rSCAN gives AlBa<sub>2</sub>GeP [P2<sub>1</sub>/m, No. 11] a CBM effective mass of 0.44 mₑ.
LDA predicts that C<sub>4</sub>H<sub>10</sub>Se [P2<sub>1</sub>, No. 4] (at 4 GPa) has a CBM effective mass of 0.85 mₑ.
r2SCAN+D4 gives C<sub>5</sub>H<sub>4</sub>P<sub>2</sub>O<sub>3</sub>Se<sub>2</sub> [P-1, No. 2] (remark: doubtful) a CBM effective mass of 3.08 mₑ.
r2SCAN gives AgRbLi2Te2 [P4mm] (remark: doubtful: the gap is so narrow that the bands may be inverted) a CBM effective mass of 0.44 mₑ.
r2SCAN+D3(BJ) predicts that C<sub>18</sub>H<sub>10</sub>Cl<sub>2</sub> [P-1, No. 2] (at 6 GPa) (remark: doubtful: two programs disagree under rVV10) has a CBM effective mass of 3.73 mₑ.
PBEsol gives CZSiS [Pc, No. 7] (-1.5% isotropic strain within the (001) plane) a CBM effective mass of 0.23 mₑ.
MGGAC predicts that GeIBr2 [C2/m] (at 3 GPa) has a CBM effective mass of 0.73 mₑ.
optB88-vdW gives C<sub>7</sub>H<sub>3</sub>F<sub>2</sub>N [P2<sub>1</sub>/m, No. 11] (at 1.5 GPa) a CBM effective mass of 2.29 mₑ.
HSE06+D3(BJ) gives C28H12F4N4O2S2 [P-1] (at 4 GPa) (remark: doubtful) a CBM effective mass of 1.20 mₑ.
PBEsol gives Ca3V2O8 [C2] (on the lattice of Sr3V2O8) a CBM effective mass of 2.44 mₑ.
r2SCAN+D3(BJ)-ATM gives C<sub>4</sub>Br<sub>4</sub>S<sub>3</sub> [P-1, No. 2] (+1.5% isotropic strain within the (010) plane) a CBM effective mass of 1.60 mₑ.
PBEsol gives 15R-zinc monosulfide [R3m, No. 160] (+4.5% (0001) biaxial strain, out-of-plane dimension fixed) a CBM effective mass of 0.15 mₑ. Experimentally, unstrained ZnS (F-43m) has an electron mass of 0.2 m_e (infrared cyclotron resonance in pulsed fields).
HSE06+D3(BJ) gives La2GeBr2 [P-3m1] a CBM effective mass of 0.29 mₑ.
r2SCAN+D3(BJ) predicts that ScBr<sub>2</sub>I [C2/m, No. 12] (-2.4% isotropic strain within the (001) plane) has a CBM effective mass of 1.15 mₑ.
MS2 gives NaCs<sub>3</sub>Te<sub>4</sub> [Immm, No. 71] a CBM effective mass of 0.27 mₑ.
r2SCAN predicts that Ba5BiPO2 [Cm] has a CBM effective mass of 0.76 mₑ.
r2SCAN+rVV10 gives ZrS3 [P21/m] a CBM effective mass of 0.74 mₑ.
LDA gives SnGa<sub>2</sub>ZnO<sub>6</sub> [R3, No. 146] a CBM effective mass of 0.21 mₑ.
TASK gives YZrSbO6 [P312] (remark: doubtful) a CBM effective mass of 0.71 mₑ.
r2SCAN+rVV10 gives C<sub>6</sub>H<sub>10</sub>F<sub>6</sub>N<sub>2</sub>Si [P2/c, No. 13] a CBM effective mass of 2.36 mₑ.
rMS-RPBEl predicts that GaAlSc<sub>3</sub>N<sub>5</sub> [Imm2, No. 44] has a CBM effective mass of 0.37 mₑ.
vdW-DF3-opt2 predicts that corundum-type In2O3 [R-3c] has a CBM effective mass of 0.14 mₑ. Measurements on In2O3 (Ia-3) find an electron mass of 0.3 m_e (crystalline).
PBEsol predicts that Ag<sub>2</sub>RaSiSe<sub>4</sub> [I222, No. 23] has a CBM effective mass of 0.20 mₑ.
r2SCAN predicts that ZnMgSr<sub>4</sub>Sb<sub>4</sub> [Cm, No. 8] (+1.5% (001) biaxial strain, out-of-plane dimension fixed) has a CBM effective mass of 0.31 mₑ.
r2SCAN predicts that alpha-zinc pyrovanadate (remark: doubtful) has a CBM effective mass of 2.74 mₑ.
WC gives CdMgTe<sub>2</sub> [P-4m2, No. 115] a CBM effective mass of 0.12 mₑ.
LMBJ predicts that BaSi<sub>7</sub>P<sub>10</sub> [P1, No. 1] has a CBM effective mass of 0.40 mₑ.
PBEsol predicts that Sn<sub>2</sub>GeSiO<sub>8</sub> [I-4, No. 82] (in the Ti<sub>2</sub>GeSiO<sub>8</sub> lattice) has a CBM effective mass of 0.27 mₑ.
mBJ predicts that germanium(IV) selenide [I-42d, No. 122] (at 6 GPa) has a CBM effective mass of 0.42 mₑ.
mBEEF gives Ag<sub>2</sub>BaSiS<sub>3</sub>Se [Cmc2<sub>1</sub>, No. 36] a CBM effective mass of 0.25 mₑ.
HSE06 gives B3 beryllium monosulfide (+1% isotropic strain within the (001) plane) a CBM effective mass of 0.36 mₑ.
PBEsol gives Pb2CdS2Se [Imm2] (+0.75% shear strain between [001] and [100]) a CBM effective mass of 0.17 mₑ.